First-principles data

Measurements on LiI (Fm-3m) find a volume of 27.00 Å³/atom (diffraction). Within LDA, LiI (lithium iodide) (space group #225) is found to have a cell volume per atom of 24.4 Å³/atom.
Within GFN1-xTB (tight binding), zinc-blende AlP (space group F-43m) (at 0.5 GPa) is found to have a cell volume per atom of 21.3 Å³/atom.
Measurements on KTaO3 (Pm-3m) find a volume of 12.69 Å³/atom (298 K, diffraction). KTaO3 (potassium tantalate) (space group #221) was studied in LAK, where its cell volume per atom equals 12.9 Å³/atom.
Experimentally, SrSe (Fm-3m) has a volume of 30.23 Å³/atom (diffraction). rock-salt strontium selenide was studied in PBEsol, where its cell volume per atom equals 29.9 Å³/atom.
Measurements on TaC (Fm-3m) find a volume of 11.04 Å³/atom (diffraction). WC-type TaC (space group P-6m2) was studied in SCAN, where its cell volume per atom equals 11.4 Å³/atom.
CaAlSiH (space group P3m1) was studied in PBEsol, where its cell volume per atom equals 16.8 Å³/atom.
TaHfCN (space group #123) was studied in PBE, where its cell volume per atom equals 11.5 Å³/atom.
When unstrained NaBr (Fm-3m) is measured, the volume is 26.65 Å³/atom (305 K, diffraction). rock-salt sodium bromide (biaxially strained by -1% in the (110) plane) was studied in PET-MAD-S 1.6 (machine-learned potential), where its cell volume per atom equals 26.0 Å³/atom.